First-principles data

Lu3In2As5 (space group C2/m) | SevenNet-l3i5 (machine-learned potential) | bulk modulus B: 70 GPa
tetragonal LaCuOSe (space group P4/nmm), uniaxial strain ∥ [100]: +2%, transverse dimensions constant | MACE-MPA-0+D3(BJ) (machine-learned potential) | E_strained − E_unstrained: 3.469 meV atom⁻¹ | tension-positive uniaxial stress: 3.083 GPa
trigonal GeSiC2 (space group P3m1), +1% biaxial strain parallel to (0001) | DFT (PBEsol) | lowest zone-centre optic mode frequency (negative when imaginary): 132.5 1/cm | average ε∞: 7.641
Ge5Si3 (space group R3m), +2.25% uniaxial strain along [0001], other dimensions held | DFT (PBEsol) | reciprocal of the direction-averaged inverse hole effective mass: 0.098 m0
orthorhombic NaOH (space group Pbcm) | PBE+D3 | volume per atom: 10 Å³/atom; vs expt.: NaOH (P21/m): volume = 10.98 Å³/atom (diffraction)
trigonal Mo2SSe3 (space group P3m1), under +1.5% shear between [1-100] and [11-20] | PET-OMAD-S+D3(BJ) (machine-learned potential) | E_strained − E_unstrained: 0.934 meV atom⁻¹ | shearing stress: 1.098 GPa
CuAu-ordered Ga2AsP (space group P-4m2), -1.5% biaxial strain in the (001) plane | PBE+D3(BJ) | calculated lowest direct band-gap energy E_dir: 1.012 eV; vs expt.: GaP0.5As0.5 (alloy, F-43m): smallest direct gap = 2.04 eV (polycrystal, 1e+17 carriers per cm³, 300 K, electroreflectance)
orthorhombic TaNbBi2 intermetallic (space group Imm2) | LAK | volume per atom: 24 Å³/atom
rhombohedral ZrNbCN (space group R3m), cell parameters taken from TiNbCN | DFT (PBEsol) | density of electronic states g(E) within roughly 0.2 eV on either side of the Fermi level: 0.288 states/eV per atom | mean Fermi speed: 7.561 10⁵ m/s
trigonal Cd2SeTe (space group P3m1), -1% biaxial strain parallel to (11-20) | DFT (LDA) (remark: without LO-TO splitting) | top zone-centre optical mode: 187 1/cm
cubic MgO (magnesium oxide) (space group Fm-3m) | PET-OMAD-S (machine-learned potential) | volume per atom: 9 Å³/atom; vs expt.: volume = 9.34 Å³/atom (300 K, diffraction)
monoclinic Y3Sc4GaN8 (yttrium scandium gallium nitride) (space group Pm) | DFT (PBE) | mean bond length between the Ga site and its 6 nearest neighbours: 2.312 Å
cubic LaSnScTiO6 (space group F-43m) | SevenNet-0 (machine-learned potential) | formation enthalpy: -2.9 eV/atom
ferroelectric LiNbO3 (space group R3c), pressurized to 6 GPa | DFT (PBEsol) | a-axis lattice constant: 5.047 Å | c-axis lattice parameter: 13.65 Å | mass density: 4.891 g/cm3 | mean NN distance: 1.900 Å | shortest Li–neighbor distance in the first coordination shell: 1.982 Å | longest Li–neighbour distance in the first coordination sphere: 2.197 Å; vs expt.: LiNbO3 (R3c) at ambient pressure: density = 4.65 g/cm³ (congruent composition); LiNbO3 (hexagonal, R3c) at ambient pressure: a = 5.147, c = 13.862 Å
rocksalt BaSe (space group Fm-3m), pressurized to 0.5 GPa | GW (G0W0 from LDA) | calculated lowest direct band-gap energy E_dir: 3.042 eV; vs expt.: BaSe (NaCl structure, Fm-3m) at ambient pressure: smallest direct gap = 3.66 eV (2 K, at X)
CdZnSiO4 (space group Imma) | DFT (PBEsol) | formation enthalpy: -1.8 eV/atom
rhombohedral HgMgSeTe (space group R3m) | RPBE | bulk modulus B: 36 GPa
monoclinic MnGeS2 (space group C2/m), cell parameters taken from MnSnS2 | DFT (PBE) | total magnetic moment per atom: 0.0 Bohr magnetons per atom
monoclinic WMo3Se2Te6 (space group Cm) | vdW-DF-cx | calculated lowest direct band-gap energy E_dir: 0.970 eV
rhombohedral MoTi4V2N7 (molybdenum titanium vanadium nitride) (space group R3m), cell parameters taken from ZrTi4V2N7 | DFT (r2SCAN) | density of electronic states g(E) within roughly 0.4 eV on either side of the Fermi level: 0.549 states/eV per atom
orthorhombic HgBe3S2Se2 (space group Pmm2), +2% biaxial strain parallel to (010) | PET-OMAD-S (machine-learned potential) | E_strained − E_unstrained: 6.816 meV atom⁻¹ | average of the two in-plane principal stresses (tension taken as positive): 2.987 GPa
Ni3Ga (space group Pm-3m) | DFT (PBE) | total magnetic moment per atom: 0.2 Bohr magnetons per atom; vs expt.: Ni3Ga (Pm-3m): saturation moment per atom = 0.122 μB (doped with 1 at.% Fe; printed per Fe atom, magnetization)
Ge2N2O (space group Cmc21) | PBE0 | calculated electronic band gap: 4.9 eV
orthorhombic Sc3V3Bi2 intermetallic (space group Amm2) | DFT (PBEsol) (remark: doubtful) | density of electronic states g(E) within roughly 0.2 eV on either side of the Fermi level: 1.186 states/eV per atom
orthorhombic CsAgCl2 | DFT (PBEsol) | average electron effective mass: 0.37 m0
MnCoPt3Ni3 (space group P-4m2) | DFT (PBE) | total magnetic moment per atom: 1.1 Bohr magnetons per atom
hexagonal W2AlN3 (tungsten aluminum nitride) (space group P-6m2) | SevenNet-0 (machine-learned potential) (remark: without LO-TO splitting) | top zone-centre optical mode: 651 1/cm
monoclinic RuCoNi intermetallic (space group Cm) | DFT (PBEsol) (remark: doubtful) | total magnetic moment per atom: 0.6 Bohr magnetons per atom
tetragonal LaPdRuSn2 intermetallic (space group I-4m2), uniaxial strain ∥ [001]: +1.6% | DFT (PBE) | density of electronic states g(E) within roughly 0.2 eV on either side of the Fermi level: 0.673 states/eV per atom | E_strained − E_unstrained: 0.707 meV atom⁻¹ | tension-positive uniaxial stress: 1.034 GPa
hexagonal InB5N6 (space group P-62m) | rev-vdW-DF2 | formation enthalpy: -0.8 eV/atom
orthorhombic Pt3Cu intermetallic (space group Pmmm), pressurized to 5 GPa | PET-MAD-S 1.6 (machine-learned potential) (remark: without LO-TO splitting) | top zone-centre optical mode: 211 1/cm
monoclinic Li2Ba2Cd3Sn3 intermetallic (space group Cm), -0.75% biaxial strain parallel to (100) | DFT (PBEsol) | density of electronic states g(E) within roughly 0.2 eV on either side of the Fermi level: 0.471 states/eV per atom